Computed values

With PET-MAD-S 1.6 (machine-learned potential), we obtain for FrKLuAgCl₆ (F-43m) an atomic volume of 29.4 Å3/atom.

With rVV10, we obtain for C₆H₂B₂Cl₂Se₄ (P-1) (at 2 GPa) an atomic volume of 16.6 Å3/atom.

With rMS-RPBEl, we obtain for Nb₆MnAl (Pm-3) an atomic volume of 16.7 Å3/atom.

With MACE-MPA-0 (machine-learned potential), we obtain for rocksalt SnS (Fm-3m) an atomic volume of 25.1 Å3/atom. As measured, it has a volume of 24.39 Å³/atom (diffraction).

Calculations on KNp2Se6 (Immm) with DFT-r2SCAN yield an atomic volume of 28.6 Å3/atom. When KNp2Se6 (Immm) is measured, the volume is 26.72 Å³/atom (296 K, diffraction).

With TPSS, we obtain for SrSO₃ (P2₁/m) an atomic volume of 14.5 Å3/atom.

Calculations on AgCO₃ (R-3c) (+2% (0001) biaxial strain) with OFR2 yield an atomic volume of 11.3 Å3/atom.

Calculations on AgCrTe2 (Cm) with MACE-MPA-0 (machine-learned potential) (remark: not the ground state) yield an atomic volume of 26.8 Å3/atom.

Calculations on WIr₂Co (Ama2) with DFT-r2SCAN yield an atomic volume of 13.5 Å3/atom.

With r2SCAN+D3(BJ), we obtain for C₆H₁₅N₃O₇ (P2₁) (at 1.5 GPa) an atomic volume of 7.8 Å3/atom. Experimentally, C6H15N3O7 (P21) at ambient pressure has a volume of 8.63 Å³/atom (98 K, diffraction).

With DFT-PBEsol, we obtain for Ti₆C₅O (C2/m) an atomic volume of 9.8 Å3/atom.

With PET-OMat-S (machine-learned potential), we obtain for Al₃BAs₃Sb (Amm2) (under uniaxial strain of -2% in the [001] direction) an atomic volume of 22.2 Å3/atom.